Calculated properties

## AgHgPS₄ in I4̄
AM05 results
V/N: 24.1 Å3/atom

## VPt in Pm-3m
WC results
V/N: 14.8 Å3/atom
experimental value: VPt (P4/mmm): volume 14.08 Å³/atom (diffraction)

## La₃Zn₄Si₂ in P6̄2m
PBEsol results
V/N: 21.1 Å3/atom

## TiPtSe₄ in P2/m, under an applied pressure of 1.5 GPa
rev-vdW-DF2 results
V/N: 20.8 Å3/atom